Computed values

compound, symmetry, system, functional, remark, result, measured
PtIrSi, No. 216, -, optB88-vdW, -, calculated bandgap 0.00 eV, -
TaNbV2O10, No. 75, shear strain of +1.12% between the [100] and [001] directions, GGA-PBEsol, -, average nearest-neighbor distance ⟨d_NN⟩ 1.738 Å; minimum first-shell distance around Ta 1.834 Å; longest center-to-vertex distance in the Ta coordination polyhedron 2.168 Å, -
SnGeSi2O8, No. 6, +1.5% equibiaxial strain in (001), GGA-PBEsol, -, directional harmonic mean hole mass ⟨1/m_h*⟩⁻¹ 1.380 m₀; strain energy per atom 4.917 meV per atom; average in-plane stress (tensile positive) 5.656 GPa, -
fluorite-type Al2Cu, -, +1.5% equibiaxial strain in (001), GGA-PBEsol, -, ρ 4.077 g/cm^3; average nearest-neighbor distance ⟨d_NN⟩ 2.496 Å; minimum first-shell distance around Al 2.496 Å; longest center-to-vertex distance in the Al coordination polyhedron 2.496 Å; ε_⊥ (normal to the (001) plane) -1.187 %, "unstrained Al2Cu (θ, I4/mcm): density = 4.36 g/cm³"
Ni3Zn3GaSb, No. 38, -2.4% equibiaxial strain in (001), LAK, -, density of states within about 0.2 eV of the Fermi energy 0.400 states/eV per atom, -
MgZn2O3, No. 12, C2/m atomic arrangement with 44% mixed pairs, GGA-PBEsol, -, atomic volume 9.6 A^3/atom, -
TiMo, No. 65, -0.5% equibiaxial strain in (001), GGA-PBE, -, longest center-to-vertex distance in the Ti coordination polyhedron 3.172 Å; ε_⊥ (normal to the (001) plane) 0.531 %, -
CaAu2ZrSe4, Imm2, on the lattice of SrAu2ZrSe4, GGA-PBE, -, density of states within about 0.2 eV of the Fermi energy 0.146 states/eV per atom, -
GaTa, No. 65, +1.5% [010] uniaxial strain, rSCAN, -, atomic volume 16.5 A^3/atom, -
MnZrO3, No. 148, +1.6% [1-100] uniaxial strain, GGA-PBEsol, -, cell parameter along the c axis 14.19 Å; ρ 5.370 g/cm^3; average nearest-neighbor distance ⟨d_NN⟩ 2.052 Å; minimum first-shell distance around Zr 2.036 Å; longest center-to-vertex distance in the Zr coordination polyhedron 2.194 Å; average lateral strain -0.598 %, -
VNi3Te8, -, "two-dimensional structure, ε_biax = +1.5% in plane", SevenNet-0 (machine-learned potential), -, strain energy per atom 1.163 meV per atom; average in-plane stress (tensile positive) 0.317 N/m, -
GaTe, -, two-dimensional structure, GGA-PBEsol, -, average nearest-neighbor distance ⟨d_NN⟩ 2.544 Å; thickness excluding van der Waals radii 4.972 Å; unit-cell edge length a 4.051 Å; average Te-site bond length (3 nearest neighbors) 2.663 Å, -
Pb3ZrNb2O9, No. 123, -, GGA-PBEsol, -, atomic volume 13.5 A^3/atom, -
NiCuAl3, No. 164, lattice fixed to that of PtCuAl3, GGA-PBE, -, density of states within about 0.2 eV of the Fermi energy 0.205 states/eV per atom, -
CrMoO6, No. 11, -1.5% equibiaxial strain in (001), AM05, -, electron band mass 1.31 m₀, -
MnFe6Pt, P4/mmm, -0.5% uniaxial strain along [110], GGA-PBEsol, -, unit-cell edge length a 4.030 Å; cell parameter along the c axis 5.759 Å; ρ 10.39 g/cm^3; average nearest-neighbor distance ⟨d_NN⟩ 2.455 Å; minimum first-shell distance around Mn 2.522 Å; longest center-to-vertex distance in the Mn coordination polyhedron 2.522 Å, -
HgF2, No. 225, -, DFT-LDA, -, atomic volume 13.6 A^3/atom, volume = 14.17 Å³/atom (diffraction)
Au, Im-3m, -, GGA-PBE, -, density of states within about 0.2 eV of the Fermi energy 0.294 states/eV per atom; ⟨v_F⟩ 13.67 10⁵ m/s; single-crystal elastic constant C11 128.6 GPa; single-crystal elastic constant C12 138.1 GPa; single-crystal elastic constant C44 54.41 GPa, -
Ag2ZnIn2S5, No. 156, +4.5% equibiaxial strain in (0001), PBE+D3(BJ), -, ρ 4.468 g/cm^3; average nearest-neighbor distance ⟨d_NN⟩ 2.457 Å; minimum first-shell distance around Ag 2.435 Å; longest center-to-vertex distance in the Ag coordination polyhedron 2.708 Å; ε_⊥ (normal to the (0001) plane) -6.110 %, -
wurtzite HgSe, -, -, GGA-PBE, doubtful, single-crystal elastic constant C44 10.95 GPa; Poisson's ratio ν_H in the Hill approximation 0.366; longitudinal acoustic velocity (polycrystalline average) 2.796 km s⁻¹; isotropic aggregate V_S 1.284 km s⁻¹; Debye characteristic temperature from elastic data 137.3 K, "HgSe (F-43m): Poisson's ratio = 0.361 (isotropic average of measured elastic constants), Debye temperature = 151 K (from elastic constants, 10 MHz pulse-echo elastic constants)"
GeNbAsO6, No. 149, -, MACE-MPA-0 (machine-learned potential), -, enthalpy of formation -1.77 eV/atom, -
LaNbO4, P-4m2, -, GGA-PBE, -, directional harmonic mean hole mass ⟨1/m_h*⟩⁻¹ 6.487 m₀, -
zinc-blende ZnS, -, +0.5% equibiaxial strain in (111), mBJ, -, calculated bandgap 3.74 eV, "unstrained ZnS (sphalerite, F-43m): band gap = 3.6 eV (at Γ)"
Fe3CoNi, No. 42, -3.6% equibiaxial strain in (100), GGA-PBEsol, -, atomic volume 10.8 A^3/atom, -
Ge5SiN8, No. 166, +1% equibiaxial strain in (0001), GGA-PBEsol, -, ε_⊥ (normal to the (0001) plane) -0.289 %, -
CoNiO2, R-3m, +2.4% biaxial strain in the (11-20) plane, GGA-PBE, -, magnetization M 0.25 μ_B/atom, -
PbMnAs2, No. 160, external pressure of 4 GPa, GGA-PBE, -, magnetization M 0.89 μ_B/atom, -
Ti2NbGe6, No. 21, -2% equibiaxial strain in (010), GGA-PBE, -, atomic volume 15.7 A^3/atom, -
O3-NaCoO2, No. 166, -, DFT-LDA, -, "calculated direct gap E_g,dir 0.815 eV", -
Hf4Zr4C3N5, Cm, +3.6% shear strain between [100] and [010], r²SCAN+SOC, -, calculated bandgap 0.00 eV, -
CdHgTe2, P-4m2, -1% biaxial strain in the (100) plane, GGA-PBEsol, -, atomic volume 34.1 A^3/atom, -
InScN2, I-42d, -, GGA-PBEsol, -, "calculated direct gap E_g,dir 2.312 eV", -